Zn₂SeS (No. 31) was studied in HSE06, where its calculated bandgap energy equals 2.83 eV. Within HSE06+D3(BJ), Li3Bi (P63/mmc) is found to have a calculated bandgap energy of 0.87 eV. Experimentally, Li3Bi (Fm-3m) has a band gap of 0.7 eV (thermal gap). Within HSE06@PBE, a 2D sheet of CdI2-type platinic oxide (4 layers) is found to have a calculated bandgap energy of 2.91 eV. Measurements on PtO2 (P-3m1) find a band gap of 1.8 eV (nanostructure, quoted from Jin et al.). Within HSEsol, a (110) film of Ge2N2O (about 9 Å thick, with P for the outermost N) is found to have a calculated bandgap energy of 1.21 eV. Within PBE, the (112̄0) face of MoSiC₂ (No. 156) (6.2 Å film) is found to have a calculated bandgap energy of 0.00 eV. Within PBE0@PBE, cubic CsO₄Cl (No. 216) (remark: doubtful: the cell's symmetry or starting geometry may have kept it from a lower structure) is found to have a calculated bandgap energy of 7.98 eV. PtSnS₂Se₂ (No. 12) was studied in PBE, where its calculated bandgap energy equals 0.28 eV. AlGa₃O₆ (No. 146) was studied in HSE06, where its calculated bandgap energy equals 5.51 eV. As measured, Al0.5Ga1.5O3 (alloy, monoclinic beta, C2/m) has a band gap of 5.15 eV (film, XPS energy loss onset). Within HSE06, a (100)-oriented slab of ZnLaSbO (about 8 Å thick (on the ordered crystal's own axes), with P for the outermost Sb) is found to have a calculated bandgap energy of 1.41 eV. A 2D sheet of 1T-platinum(IV) selenide (No. 164) (1 layer) was studied in PBE, where its calculated bandgap energy equals 1.43 eV. Measurements on PtSe2 (layered 1T, P-3m1) find a band gap of 0.6 eV (few layers, 2 layers, scanning tunneling spectroscopy). Within HSE06@PBE, the (001) surface of HfO2 (Pbca) (5.0 Å film) is found to have a calculated bandgap energy of 4.88 eV. In the lab, bulk HfO2 (monoclinic, P21/c) shows a band gap of 6.0 eV (approximate). Within PBEsol, TlCsClI (No. 99) is found to have a calculated bandgap energy of 2.46 eV. vacancy-ordered double perovskite rubidium hexabromotellurate(IV) was studied in HSE06@PBE, where its calculated bandgap energy equals 2.69 eV. In the lab, it shows an optical gap of 2.19 eV (optical). Within HSE06@PBE, Cd₄Se₃Te (No. 38) is found to have a calculated bandgap energy of 0.94 eV. The (112̄0) face of Al₂PAs (No. 156) (9.8 Å film) was studied in HSE06, where its calculated bandgap energy equals 2.34 eV. The (112̄0) face of wurtzite zinc monosulfide (9.5 Å film) was studied in HSE06@PBE, where its calculated bandgap energy equals 3.85 eV. As measured, bulk ZnS (P63mc) has a band gap of 3.87 eV. Au₂SrO₄ (No. 88) was studied in mBJ, where its calculated bandgap energy equals 2.58 eV. The (112̄0) face of Al₅P₄As (No. 160) (7.9 Å film) was studied in PBEsol+D3(BJ), where its calculated bandgap energy equals 1.26 eV. Within r²SCAN, Hg₃ZnNa₄As₄ (No. 121) is found to have a calculated bandgap energy of 0.00 eV. The (0001) face of hexagonal lanthanum sesquioxide (6.2 Å film) was studied in r2SCAN+D3(BJ)-ATM, where its calculated bandgap energy equals 4.41 eV. When bulk La2O3 (hexagonal, P-3m1) is measured, the band gap is 5.8 eV. A 2D sheet of GeS₂ (germanium disulphide) (No. 137) (2 layers) was studied in LDA, where its calculated bandgap energy equals 1.30 eV. Experimentally, bulk GeS2 (amorphous) has an optical gap of 3.2 eV (298 K, approximate). Within PBEsol0, BiAgSCl₂ (No. 63) is found to have a calculated bandgap energy of 2.62 eV. Within PBEsol, InAlPSb (R3m) (remark: doubtful: the gap is so narrow that the bands may be crossed or inverted) is found to have a calculated bandgap energy of 0.10 eV. Within HSE06@PBE, a 2D sheet of HfSSe (No. 156) (2 layers) is found to have a calculated bandgap energy of 1.46 eV. Within HSE06, Al₄GaInN₆ (No. 8) is found to have a calculated bandgap energy of 3.60 eV. Li4RhH4 (I4/m) was studied in PBEsol, where its calculated bandgap energy equals 0.00 eV. Within RPBE+D3, zinc-blende InSb (F-43m) is found to have a calculated bandgap energy of 0.00 eV. When InSb (F-43m) is measured, the band gap is 0.17 eV (zincblende, 300 K). Within HSE06@PBE, a 2D sheet of BN (boron nitride) (No. 42) (2 layers) is found to have a calculated bandgap energy of 5.41 eV. When BN (hexagonal, P63/mmc) is measured, the band gap is 5.9 eV (monolayer, 298 K, approximate value). Within rVV10, a sheet of NiBr2 (R-3m) (1 layer) is found to have a calculated bandgap energy of 0.82 eV. As measured, NiBr2 (R-3m) has a band gap of 3.4 eV (film, 1 layer, 6 K, constant-current STS). Within HSE06@PBE, Zn₃HgS₄ (No. 8) is found to have a calculated bandgap energy of 2.11 eV. The (112̄0) face of Cd₂CaP₂ (No. 164) (8.6 Å film) was studied in PBE0@PBE, where its calculated bandgap energy equals 1.98 eV. As measured, bulk Cd2CaP2 (P-3m1) has a band gap of 1.58 eV (powder, photoluminescence). Within HSE06@PBE, CsKS3 (Cmc21) is found to have a calculated bandgap energy of 2.48 eV.